First-principles data

SnN2 (Pa-3) by r2SCAN => cell volume per atom 11.0 Å^3/atom
Ra4CoO6 (R-3c), (11-20) surface, no spin by r²SCAN+rVV10 => surface formation energy 0.78 J m-2
CaSb$_{2}$F$_{8}$ (C2/m, no. 12) by r²SCAN+rVV10 => ρ 4.24 g/cm³, decomposition energy (negative if stable) 23 meV atom⁻¹, cohesive energy 4.33 eV per atom
Hg$_{3}$SeS$_{2}$ (Cc, no. 9), (0 1 0) face by r²SCAN+rVV10 => surface formation energy 0.31 J m-2
Hg$_{2}$BeTe$_{3}$ (Cc, no. 9) by derived from a search for surface states (r²SCAN) (remark: may differ on a face or cut of like energy) => surface band gap as a percentage of the bulk gap at the semi-local level 100 %
Rb$_{2}$SrZn$_{2}$O$_{4}$ (C2/m, no. 12) by r2SCAN => ρ 4.68 g/cm³, decomposition energy (negative if stable) 9 meV atom⁻¹, cohesive energy 3.78 eV per atom
LaZn$_{3}$In (I4mm, no. 107) by r²SCAN+rVV10 => ρ 7.15 g/cm³, decomposition energy (negative if stable) 27 meV atom⁻¹, cohesive energy 2.80 eV per atom, density of states at the Fermi level 0.38 per eV per atom
ZnAl2Te4 (I-4) by derived from HSE06, and from the study of doping limits (r²SCAN, against HSE06's band edges) => energy difference between the n-type and p-type doping limits 1.35 eV
Mg5Rh14B10 (Fmmm), (111) surface by r2SCAN => surface formation energy 1.80 J m-2
SrV$_{10}$O$_{15}$ (Cmce, no. 64) by r2SCAN => cell volume per atom 10.4 Å^3/atom [observed: volume = 10.29 Å³/atom (diffraction)]
CeAuGe (P63mc) by r2SCAN (remark: the magnetic order is undecided) => magnetic moment per atom 0.00 μB/atom
YCuIn$_{2}$ (I4/mmm, no. 139) by r²SCAN+rVV10 => shear modulus G 46 GPa, Young's modulus E 115 GPa
hexagonal ε-NbN, (20-21) face by r2SCAN => surface formation energy 1.73 J m-2
GaZr$_{7}$Mo$_{8}$O$_{32}$ (C2, no. 5) by HSE06 => E$_{form}$ -2.54 eV per atom
beta-BeO by RPA on RPBE's orbitals, for r²SCAN's lowest face => surface formation energy calculated within the random-phase approximation (RPA) 1.04 J m-2
La$_{6}$GaSi$_{2}$ (P-62m, no. 189) by r²SCAN+rVV10 => magnetic moment per atom 0.00 μB/atom